[HSE06] anti-Ruddlesden–Popper Ca4As2O (I4/mmm), +1.5% (100) biaxial strain: cell length c = 15.66 Å, mass per unit volume = 3.317 g/cm3, mean NN distance = 2.600 Å, shortest O–neighbor distance in the first coordination shell = 2.260 Å, d_max from O to its first coordination shell = 2.307 Å, (100) out-of-plane strain = -0.568 %; vs measured: unstrained Ca4As2O (I4/mmm): c = 15.449 Å
[HSE06+D3] γ-N, at p = 2 GPa: cell length c = 4.925 Å, mass per unit volume = 1.403 g/cm3, mean NN distance = 1.101 Å; vs measured: N2 (cubic, Pa-3) at ambient pressure: density 1.03 g/cm³
[r2SCAN] MgCu2WN4 (I-42m), -1.5% uniaxial strain along [100]: cell length c = 8.992 Å, mass per unit volume = 6.793 g/cm3, mean NN distance = 1.930 Å, shortest N–neighbor distance in the first coordination shell = 1.878 Å, d_max from N to its first coordination shell = 2.058 Å, average transverse strain = 0.636 %
[PBEsol] FeCu12In3 (P4/mmm), +1.5% uniaxial strain along [100]: cell length c = 14.23 Å, mass per unit volume = 9.219 g/cm3, mean NN distance = 2.580 Å, shortest Fe–neighbor distance in the first coordination shell = 2.472 Å, d_max from Fe to its first coordination shell = 2.713 Å, average transverse strain = -0.644 %
[PBEsol] Na2MnSiSe4 (P-4), +0.5% (100) biaxial strain: cell length c = 8.923 Å, mass per unit volume = 3.615 g/cm3, mean NN distance = 2.477 Å, shortest Se–neighbor distance in the first coordination shell = 2.288 Å, d_max from Se to its first coordination shell = 2.476 Å, (100) out-of-plane strain = -0.447 %
[HSE06] BaRhO6I (P312), at p = 10 GPa: cell length c = 5.497 Å, mass per unit volume = 6.156 g/cm3, shortest Ba–neighbor distance in the first coordination shell = 2.553 Å, d_max from Ba to its first coordination shell = 2.553 Å, relative change in volume ΔV/V_0 = -8.078 %
[HSE06] NiPbH6 (R-3m), -2.4% biaxial strain in the (10-10) plane: cell length c = 11.54 Å, mass per unit volume = 6.391 g/cm3, mean NN distance = 1.615 Å, shortest Ni–neighbor distance in the first coordination shell = 1.486 Å, d_max from Ni to its first coordination shell = 1.486 Å, (10-10) out-of-plane strain = 1.623 %
[r2SCAN] PbO2 (I41/amd), +3% (100) biaxial strain: cell length c = 11.07 Å, mass per unit volume = 7.988 g/cm3, mean NN distance = 2.158 Å, shortest O–neighbor distance in the first coordination shell = 2.152 Å, d_max from O to its first coordination shell = 2.237 Å, (100) out-of-plane strain = -2.410 %; vs measured: unstrained PbO2 (plattnerite (tetragonal), P42/mnm): density 9.4 g/cm³
[r2SCAN] Ba3Sc2Cr2As2O5 (I4/mmm), -1% (100) biaxial strain: cell length c = 28.67 Å, mass per unit volume = 5.566 g/cm3, mean NN distance = 2.344 Å, shortest As–neighbor distance in the first coordination shell = 2.537 Å, d_max from As to its first coordination shell = 2.556 Å, (100) out-of-plane strain = 0.997 %
[r2SCAN] YZnSn (P63/mmc), +0.5% (0001) biaxial strain (remark: doubtful: the k-mesh, or the interpolation on it, may be too coarse): cell length c = 7.477 Å, shortest Y–neighbor distance in the first coordination shell = 3.236 Å, d_max from Y to its first coordination shell = 3.236 Å, (0001) out-of-plane strain = -0.695 %
[HSE06] AgInSe2 (P42/m), +1% [100] uniaxial strain: cell length c = 6.884 Å, mass per unit volume = 4.084 g/cm3, mean NN distance = 2.523 Å, shortest Ag–neighbor distance in the first coordination shell = 2.491 Å, d_max from Ag to its first coordination shell = 2.492 Å, average transverse strain = -0.095 %; vs measured: unstrained AgInSe2 (chalcopyrite, I-42d): density 5.81 g/cm³ (X-ray)
[r2SCAN] C40 TaSi2 (P6422), +2% uniaxial strain along [11-20]: cell length c = 6.537 Å, mass per unit volume = 8.968 g/cm3, mean NN distance = 2.567 Å, shortest Ta–neighbor distance in the first coordination shell = 2.602 Å, d_max from Ta to its first coordination shell = 2.876 Å, average transverse strain = -0.288 %; vs measured: unstrained TaSi2 (CrSi2 type, P6222): a = 4.773, c = 6.552 Å; unstrained TaSi2 (P6222): density 9.2 g/cm³
[r2SCAN] Ca3Zn2Ga (P-3m1), -0.5% (10-10) biaxial strain: cell length c = 12.62 Å, mass per unit volume = 3.667 g/cm3, mean NN distance = 3.134 Å, shortest Ca–neighbor distance in the first coordination shell = 3.115 Å, d_max from Ca to its first coordination shell = 3.186 Å, (10-10) out-of-plane strain = 0.282 %
[r2SCAN] In5C3N (P63mc), -0.75% biaxial strain in the (10-10) plane: cell length c = 25.15 Å, mass per unit volume = 6.932 g/cm3, mean NN distance = 2.191 Å, shortest In–neighbor distance in the first coordination shell = 2.130 Å, d_max from In to its first coordination shell = 2.501 Å, (10-10) out-of-plane strain = 0.622 %
[PBEsol] Pu (I4/mmm): cell length c = 4.895 Å, mass per unit volume = 20.63 g/cm3; vs measured: Pu (α, monoclinic, P21/m): density 19.84 g/cm³
[HSE06] CdPb4S5 (I4/mmm), +2% uniaxial strain along [100]: cell length c = 29.31 Å, mass per unit volume = 7.051 g/cm3, mean NN distance = 2.717 Å, shortest S–neighbor distance in the first coordination shell = 2.590 Å, d_max from S to its first coordination shell = 3.297 Å, average transverse strain = -0.559 %